Computed values

Experimentally, MnO (Fm-3m) has a band gap of 3.9 eV. manganosite (manganese monoxide) was studied in vdW-DF-cx, where its calculated electronic band gap equals 1.0 eV.

calcite-type zinc carbonate was studied in r2SCAN+D4, where its c33 equals 169 GPa, its c44 equals 47.3 GPa and its c66 equals 76.7 GPa.

Within LAK, boron antimonide (F-43m, cubic) (on the r2SCAN structure) is found to have a calculated smallest valence-to-conduction band separation at the same k-point of 3.20 eV.

Experimentally, Ni3Al (Pm-3m) has an ordered moment of 0.075 μB (cubic Cu3Au type (L1_2), for Ni, magnetisation). Within revPBE, gamma′-trinickel aluminide is found to have a Ni spin magnetic moment m_s of 0.28 μ_B.

Within BLYP, Mn2BiO5 (Pbam, orthorhombic) is found to have an electronic part of the relative permittivity (ε_el) of 9.75.

Experimentally, Er3Al5O12 (Ia-3d) has a Debye temperature of 630 K. ErAG (Ia-3d, cubic) was studied in r2SCANh, where its Θ_D equals 646 K.

In experiments on CoTiO3 (R-3), the volume is 10.27 Å³/atom (diffraction). Within B3LYP, ilmenite-type cobalt(II) titanate is found to have an average volume per atom of 11 Å3/atom.

Within PBE+D3, NiYGe3 (Cmmm, orthorhombic) is found to have an average volume per atom of 18 Å3/atom.

Within HSE06+D3, tetradymite-type Sb2Te2Se (R-3m) is found to have a Θ_D of 181 K.

Within revPBE+D3, lead hafnate (Pbam, orthorhombic) (remark: of the electrons alone, at long wavelengths) is found to have a n of 2.46 and a birefringence of 0.0420.

Mn3Sm2Sb4S12 (C2/m, monoclinic) was studied in r2SCAN+D4 (remark: 4f moments left out), where its Mn spin magnetic moment m_s equals 4.22 μ_B.

Measurements on PtSc (Pm-3m) find a = 3.268 Å (CsCl type). Within AM05, B2 PtSc is found to have a unit-cell edge length a of 3.257 Å.